Calculated properties

trigonal IrRu4 in P-3m1 by PBE → theoretical band gap 0.00 eV
monoclinic ordered WS1.25Se0.75 in Cm, Cm atomic arrangement with 55% mixed pairs by PBE+D3(BJ) → theoretical band gap 0.92 eV
tetragonal SrTiO3 in I4/mcm by HSE06 → theoretical band gap 3.43 eV; vs experiment: band gap 3.2 eV (single crystal, 4.2 K, spectroscopic ellipsometry)
monoclinic SrBaSb4O12 in P2/m by PBE0@PBE → theoretical band gap 5.51 eV
orthorhombic SnCu2Ag in Amm2, biaxially strained by -0.75% in the (100) plane by PW91 → theoretical band gap 0.00 eV
AsCl5 in P21/c by HSE06 → theoretical band gap 2.75 eV
trigonal ordered ZnSe0.5Te0.5 in P3m1 by PBE → theoretical band gap 0.43 eV; vs experiment: ZnSe0.5Te0.5 (alloy, F-43m): band gap 2.12 eV
Sn2Zn2S3Se in P3m1, on the lattice of Hg2Zn2S3Se by WC → theoretical band gap 0.00 eV
trigonal Zn3Sn2MgSe6 in P31m by PBEsol → theoretical band gap 0.18 eV
tetragonal B2NP in P-4m2 by HSE03 → theoretical band gap 1.12 eV
trigonal ordered GaSe0.875S0.125 in P3m1, biaxially strained by -1.2% in the (0001) plane by PBE+D3(BJ) → theoretical band gap 1.09 eV
baddeleyite-type HfO2 by GW (G0W0 from PBE) → theoretical band gap 5.60 eV; vs experiment: band gap 5.7 eV (monoclinic)
layered LiTiO2 in R-3m, on the lattice of LiCrO2 by PBEsol → theoretical band gap 0.00 eV
orthorhombic Al6TaTi in Cmmm, biaxially strained by +3% in the (010) plane by r²SCAN → theoretical band gap 0.00 eV
hexagonal BN in P-6m2, under uniaxial strain of -0.5% in the [11-20] direction by HSE06@PBE → theoretical band gap 5.67 eV; vs experiment: unstrained BN (P-6m2): optical gap 6.04 eV (deep-UV cryogenic micro-photoluminescence of the exciton)
tetragonal CdCaF4 in P4/mmm, biaxially strained by +0.8% in the (100) plane by HSE06 → theoretical band gap 6.13 eV
In2SeS in Pmn21 by PBE → theoretical band gap 1.21 eV
rock-salt CuBr by GW (G0W0 from PBE) → theoretical band gap 0.99 eV; vs experiment: CuBr (sphalerite, F-43m): band gap 2.96 eV (298 K)
antifluorite Li2S in Fm-3m, (001) biaxial strain, ε∥ = +2%, ε⊥ = 0 by AM05 → theoretical band gap 3.28 eV
sphalerite-type CdSe, biaxially strained by -1% in the (001) plane by PBEsol0 → theoretical band gap 1.84 eV; vs experiment: unstrained CdSe (zincblende, F-43m): band gap 1.7 eV (300 K)
cubic perovskite AlLaO3 by HSE06 → theoretical band gap 4.80 eV; vs experiment: AlLaO3 (amorphous): band gap 5.6 eV
wurtzite ZnTe by PBE0 → theoretical band gap 2.68 eV; vs experiment: ZnTe (P63mc): band gap 2.3 eV (nanostructure, micro-photoluminescence of single nanowires at room temperature)
monoclinic NaOH by HSE06 → theoretical band gap 4.85 eV
orthorhombic BaCsI3 in Pnma, cell parameters taken from CsPbI3 by PBE0@PBE → theoretical band gap 4.83 eV
rock-salt NaCl in Fm-3m, at 1 GPa by GW (G0W0 from PBE) → theoretical band gap 8.28 eV; vs experiment: NaCl (Fm-3m) at ambient pressure: band gap 9.0 eV (approximate, optical absorption)
tetragonal WMoO5 in I4mm, at p = 8 GPa by PBE → theoretical band gap 0.00 eV
orthorhombic MnSeO4 in Cmcm, ↑↓↑↓ spin stacking of (001) planes by r²SCAN → theoretical band gap 1.72 eV
orthorhombic CdSrBaO3 in Imm2 by PBE → theoretical band gap 0.77 eV
monoclinic AlBN2 in Cm, biaxially strained by -1% in the (001) plane by HSE06@PBE → theoretical band gap 3.59 eV
ilmenite-type MgGeO3 in R-3, at 3 GPa by PBE0@PBE → theoretical band gap 6.66 eV; vs experiment: MgGeO3 (Pbca) at ambient pressure: optical gap 5.68 eV (polycrystal, 295 K, diffuse reflectance)
tetragonal Hf2AlKO6 in P4/mmm by r²SCAN → theoretical band gap 0.56 eV
Ce3TaO6Cl3 in P63/m, +0.8% biaxial strain in the (0001) plane by PBEsol → theoretical band gap 0.00 eV